DFT results

- SnTiS4, ultrathin sheet, strained -2.4% along both in-plane axes: PW91 electronic DOS in a window of about ±0.2 eV centered on the Fermi energy 0.171 states/eV per atom, E_strained − E_unstrained 12.02 meV per atom, mean in-plane 2D stress (positive = tensile) -2.216 N/m
- IrNiCl6 in C2: LDA electronic DOS in a window of about ±0.2 eV centered on the Fermi energy 0.644 states/eV per atom, electron spin polarization in an energy window around EF 80.72 %, largest atomic spin magnetic moment 0.957 μB
- L10 FeNi in P4/mmm, under 6 GPa: GGA-PBEsol electronic DOS in a window of about ±0.2 eV centered on the Fermi energy 0.634 states/eV per atom, average vF 4.540 10⁵ m/s, electron spin polarization in an energy window around EF -23.78 %, largest atomic spin magnetic moment 2.472 μB [experimental value: FeNi (alloy, Fm-3m) at ambient pressure: ordered moment 2.6 μB (for Fe, neutron diffuse scattering)]
- PdCoFe6 in Amm2, in the Fe6CoNi lattice: GGA-PBEsol electronic DOS in a window of about ±0.2 eV centered on the Fermi energy 0.864 states/eV per atom, electron spin polarization in an energy window around EF -40.43 %, largest atomic spin magnetic moment 2.635 μB
- B2 NiMn in Pm-3m, +2% biaxial strain in the (001) plane: GGA-PBE electronic DOS in a window of about ±0.2 eV centered on the Fermi energy 0.675 states/eV per atom, average vF 3.936 10⁵ m/s, electron spin polarization in an energy window around EF -51.98 %, largest atomic spin magnetic moment 3.566 μB, half-trace of the in-plane stress tensor (compression negative) 2.099 GPa
- Ni2ThH2 in P6/mmm: LDA electronic DOS in a window of about ±0.2 eV centered on the Fermi energy 0.496 states/eV per atom
- L12 MnNi3 in Pm-3m, -1.5% biaxial strain in the (001) plane: LDA electronic DOS in a window of about ±0.2 eV centered on the Fermi energy 1.040 states/eV per atom, average vF 2.593 10⁵ m/s, electron spin polarization in an energy window around EF -2.47 %, largest atomic spin magnetic moment 3.387 μB [experimental value: unstrained MnNi3 (Pm-3m): ordered moment 3.2 μB (for Mn, ordered alloy)]
- Cu3Se2 in P4mm, in the Cu3Te2 lattice: WC electronic DOS in a window of about ±0.2 eV centered on the Fermi energy 0.627 states/eV per atom
- RuMoN in I-4m2: GGA-PBE electronic DOS in a window of about ±0.2 eV centered on the Fermi energy 0.818 states/eV per atom
- GaCdCuO3 in P3m1, under 8 GPa: r2SCAN+D4 (remark: doubtful: the average over energy may be far from the value at the Fermi level itself, and can even change the other way) electronic DOS in a window of about ±0.2 eV centered on the Fermi energy 0.655 states/eV per atom
- VN in P63/mmc: GGA-PBE electronic DOS in a window of about ±0.2 eV centered on the Fermi energy 0.388 states/eV per atom
- Ni3Co3RuFe in P-4m2, +2% [100] uniaxial strain, lateral dimensions fixed: GGA-PBE electronic DOS in a window of about ±0.2 eV centered on the Fermi energy 1.137 states/eV per atom, electron spin polarization in an energy window around EF -19.55 %, largest atomic spin magnetic moment 2.770 μB, E_strained − E_unstrained 3.156 meV per atom, uniaxial stress (tension positive) 4.986 GPa